formula	space group	case	theory	remark	result	measured
AgBi2	P-3m1, No. 164	-	PBEsol+D3	-	density of states within about 0.2 eV of the Fermi level 0.618 states/eV per atom; mean Fermi velocity 8.052 10⁵ m/s	-
CrRh2	Pnma, No. 62	-	HSE	-	calculated band gap 0.00 eV	-
NaLa2Se3	P-3m1	-	r²SCAN	-	density 5.246 g/cm³; mean distance to the nearest neighbour 3.026 Å; lattice constant a 4.320 Å; lattice constant c 10.53 Å; mean distance from the Na site to its 6 nearest neighbours 3.069 Å	-
IrBr2I2	Cmmm	-	HSE06+D3(BJ)	-	density of states within about 0.2 eV of the Fermi level 0.698 states/eV per atom	-
LaPdAl	P-6m2, No. 187	-	PET-OMAD-S (machine-learned potential)	doubtful: it relaxed to a cell whose proportions differ from the given one's by over 8%; without LO-TO splitting	highest zone-center phonon 260 cm⁻¹	-
ScPt5As	P4/mmm, No. 123	-	MACE-MPA-0 (machine-learned potential)	-	shear modulus (Hill average) 64.94 GPa; Young's modulus (Hill average) 175.1 GPa; elastic constant C11 259.3 GPa; elastic constant C12 167.7 GPa; elastic constant C13 149.5 GPa; elastic constant C33 274.2 GPa	-
GdRhP	I41md, No. 109	-	r²SCAN	-	density of states within about 0.2 eV of the Fermi level 0.473 states/eV per atom; spin polarisation near the Fermi level 9.98 %; largest spin moment on one atom 6.806 μB	-
TeF6	Im-3m, No. 229	under an applied pressure of 6 GPa	r²SCAN+D3(BJ)	without LO-TO splitting	highest zone-center phonon 765 cm⁻¹	-
Ta2ReTe3S3	Cm, No. 8	-	optPBE-vdW	-	density of states within about 0.2 eV of the Fermi level 0.351 states/eV per atom	-
H8TiN2F6	P-3m1	-	HSE06+D3	-	volume 8.4 Å³ per atom	volume 8.39 Å³/atom (diffraction)
CaInI3	R3m, No. 160	-	AM05	-	calculated smallest direct gap 3.444 eV	-
NbCo2Pt	P4/mmm, No. 123	-	r²SCAN-L	-	volume 13.3 Å³ per atom	-
Sr3TiGeO7	I4mm, No. 107	-	GGA-PBEsol	-	formation energy -2.84 eV per atom	-
tetragonal CsO2	I4/mmm, No. 139	under biaxial strain of -1.2% in the (001) plane	optB88-vdW	doubtful: the average over energy may be far from the value at the Fermi level itself, and can even change the other way	density of states within about 0.2 eV of the Fermi level 2.279 states/eV per atom	-
AlB4NP4	R3m, No. 160	-	PET-OMat-S (machine-learned potential)	-	volume 11.9 Å³ per atom	-
C18H12N2O2	C2, No. 5	under an applied pressure of 2 GPa	rVV10	without LO-TO splitting	highest zone-center phonon 3182 cm⁻¹	-
C6H4Br2O2S	Pc, No. 7	under biaxial strain of +1% in the (001) plane	rVV10	doubtful	hole mass (harmonic mean over directions) 3.777 m_e	-
Ag2ZnSnS4	P2, No. 3	-	PET-OMat-S (machine-learned potential)	-	formation energy -0.30 eV per atom	-
Mg2GeSn3O6	Cm	-	HLE16	-	calculated band gap 2.41 eV	-
KAg2SbCl6	R3, No. 146	-	TASK	doubtful	hole mass (harmonic mean over directions) 5.447 m_e	-
ScTa4Fe5	P4/mmm, No. 123	-	TPSS	-	calculated band gap 0.00 eV	-
Y2InGaAl3N7	Cm, No. 8	-	r²SCAN	-	calculated band gap 2.13 eV	-
Sc2OS2	P4/nmm	-	rVV10	without LO-TO splitting	highest zone-center phonon 572 cm⁻¹	-
Ti2H3Br3	Amm2	-	HSE06+D3(BJ)	-	density of states within about 0.2 eV of the Fermi level 0.098 states/eV per atom; spin polarisation near the Fermi level 23.92 %; largest spin moment on one atom 0.151 μB	-
Sc2Co2Al	Immm, No. 71	-	vdW-DF-cx	-	formation energy -0.49 eV per atom	-
NiPdSn8	C222, No. 21	-	MGGAC	doubtful	density of states within about 0.2 eV of the Fermi level 0.360 states/eV per atom	-
chalcopyrite AgAlS2	-	under biaxial strain of +2% in the (100) plane	BEEF-vdW	-	volume 22.4 Å³ per atom	unstrained AgAlS2 (I-42d): volume 20.80 Å³/atom (diffraction)
Ta7Co	I4/mmm, No. 139	-	HSE12	-	magnetic moment 0.05 μB per atom	-
Ti6Ge2Si	P-62m, No. 189	-	HSE	-	formation energy -0.73 eV per atom	-
Sn4TeS7	P3m1	+1.5% biaxial strain in the (0001) plane	rVV10	-	lowest optical phonon at the zone centre (negative if imaginary) 60.51 cm⁻¹	-
Ba2SnBi2	Cmc21, No. 36	-	HSE	-	density 6.673 g/cm³; mean distance to the nearest neighbour 3.203 Å; lattice constant a 4.722 Å; lattice constant b 22.65 Å; lattice constant c 7.551 Å; mean distance from the Sn site to its 4 nearest neighbours 3.154 Å	-
Nb2WVO8	Cmmm	-	r²SCAN	not the ground state	density of states within about 0.4 eV of the Fermi level 0.438 states/eV per atom; spin polarisation near the Fermi level 2.73 %	-